DFT results

We ran N12 on the Si_Ge defect (site 1 of 3) in Ti₃Nb₃Ge₄ (No. 5) (1 in 12) (remark: doubtful: it includes the strain energy of another functional's geometry) and found that its substitution energy E_sub is -0.5 eV.
We ran PBEsol on As substituting for Se (site 2 of 3) in Pb7S4Se3 (P1) (1 in 6) (remark: doubtful) and found that its substitution energy E_sub is 1.5 eV.
We ran r2SCAN on a (100) slab of SrHg₂In₂ (No. 139) (9.1 Å film) (remark: doubtful) and found that its DOS near EF (about ±0.2 eV) is 0.507 states/eV per atom.
We ran HSE06 on CaPt2GeSi (P4/nmm) and found that its DOS near EF (about ±0.4 eV) is 0.360 states/eV per atom.
We ran HSE06 on a (10-10) slab of CoNiW₂P₄ (No. 164) (8.6 Å film) (remark: doubtful: it includes the strain energy of another functional's geometry) and found that its surface formation energy is 2.2 J/m^2.
We ran r2SCAN on a (001) slab of NbZnGa (No. 129) (13.6 Å film) and found that its computed band-gap energy is 0.0 eV.
When Co3Ga2Al (P4/mmm) is calculated with r2SCAN, the ΔEf is -0.3 eV atom⁻¹.
When the V_N⁰ defect in Ti₄AlAsN₂ (No. 187) (32-atom cell, from the pure elements) is calculated with r2SCAN, the defect formation enthalpy ΔHf is 4.7 eV.
When Cs₂NbBr₂I₄ (No. 12) is calculated with r2SCAN, the ΔEf is -1.4 eV atom⁻¹.
When a freestanding sheet of ordered HfS₀.₅Se₁.₅ (No. 31) (3 layers) is calculated with optB88-vdW, the computed band-gap energy is 0.5 eV. As measured, bulk HfS0.5Se1.5 (alloy, P-3m1) has a band gap of 1.35 eV (300 K, optical absorption edge).
We ran vdW-DF3-opt1 on Hf₄NbC₅ (No. 87) and found that its DOS near EF (about ±0.4 eV) is 0.218 states/eV per atom.
When the W_Ru defect in orthorhombic ruthenium diboride (1 in 8) is calculated with r2SCAN, the lattice constant a is 2.883 Å, the cell length b is 4.631 Å, the c lattice constant is 4.055 Å, the avg. dopant–NN distance (8 neighbors) is 2.224 Å and the relative change in volume per atom is 0.701 %.